First-principles data

compound; space group; system; functional; volume [Å³ per atom]; experiment
ordered AlAs0.5P0.5; R3m; -; DFT (PBE); 22; -
TiPtP2Cl2; P2/m; -; DFT (PBE); 20; -
fcc indium; -; -; DFT-LDA; 24; In (I4/mmm): volume 25.49 Å³/atom (diffraction)
ordered Sc0.25In0.5Ga0.25N; Cmmm; -; PET-OMat-S (machine-learned potential); 12; -
AgHgAsS3; Cc; -3% biaxial strain in the (001) plane; PET-MAD-S 1.6 (machine-learned potential); 22; unstrained AgHgAsS3 (Cc): volume 21.86 Å³/atom (diffraction)
Ni4B3; Pnma; -1% biaxial strain in the (001) plane; r2SCAN meta-GGA; 8; unstrained Ni4B3 (Pnma): volume 8.36 Å³/atom (diffraction)
La2AgZnSb4; P-4m2; -; DFT (PBE); 27; -
Mg2SiO4; P-3m1; at 7.5 GPa; r2SCAN meta-GGA; 10; Mg2SiO4 (Pnma) at ambient pressure: volume 10.36 Å³/atom (295 K, diffraction)
K2ZrWO6; P4/mmm; -2.4% biaxial strain in the (100) plane; DFT (PBE); 13; -
Tl3VSe4; I-43m; -; DFT (PBEsol); 28; -
ordered Cd0.5Hg0.5Te; P3m1; -; Stillinger-Weber (force field); 34; -
BaCo2As2; I4/mmm; +4.5% biaxial strain in the (001) plane; DFT (PBEsol); 19; -